Calculated properties

| Crystal | Symmetry | System | Method | Remark | Result | measured |
|---|---|---|---|---|---|---|
| WMo3Te8 | Imm2 | -0.8% biaxial strain in the (010) plane | rVV10 | - | average volume per atom 26.3 Å³ per atom | - |
| LaLuO3 | P3m1, No. 156 | uniaxial [0001] strain of +1.6% | HSE06@PBE | - | calculated direct band gap 6.021 eV | LaLuO3 (Pnma): optical gap 5.6 eV (at an unstated temperature, on a single crystal) |
| cubic perovskite KPbBr3 | - | - | DFT-PBEsol | - | elastic stiffness constant C44 2.82 GPa; ν_VRH 0.340 | - |
| MnGa4 | Im-3m, No. 229 | uniaxial [110] strain of -3% | CHGNet 0.3.0 (machine-learned potential) | - | elastic strain energy 2.514 meV/atom; uniaxial stress (tension positive) -1.531 GPa | - |
| SbVSe4 | P-6m2 | - | PBE+D3(BJ) | - | a-axis lattice constant 3.465 Å; c-axis lattice parameter 12.85 Å; crystal density 6.072 g/cm^3; average nearest-neighbor distance ⟨d_NN⟩ 2.654 Å | - |
| Ba3Au2 | R-3, No. 148 | under biaxial strain of +2% in the (0001) plane | DFT-PBEsol | - | a-axis lattice constant 10.15 Å; c-axis lattice parameter 18.51 Å; crystal density 7.298 g/cm^3; average nearest-neighbor distance ⟨d_NN⟩ 3.247 Å; smallest first-neighbour distance of gold 3.106 Å; largest Au–ligand distance in the first coordination shell 3.986 Å | - |
| KLiSe | P4/nmm, No. 129 | +1.6% [100] uniaxial strain, lateral dimensions fixed | PBE+D4 | without LO-TO splitting | highest Γ-point phonon frequency 364 cm⁻¹ | - |
| Ga3PAs2 | P3m1, No. 156 | - | DFT-PBE | - | calculated E_g 0.49 eV | - |
| InGaNSb | P3m1, No. 156 | under biaxial strain of -3% in the (0001) plane | DFT (LDA) | doubtful | average band velocity magnitude at E_F 4.975 10⁵ m/s; elastic strain energy 16.90 meV/atom | - |
| TaVCSi | R3m | at 15 GPa | LDA (VWN) | - | calculated E_g 0.00 eV | - |
| Ge3N4 | P31c | - | PBE+D3(BJ) | doubtful | harmonic average of the effective mass of holes over crystal directions 1.384 m0 | - |
| Ni2AuBi | Fm-3m, No. 225 | - | MACE-MPA-0 (machine-learned potential) | - | average volume per atom 16.5 Å³ per atom | - |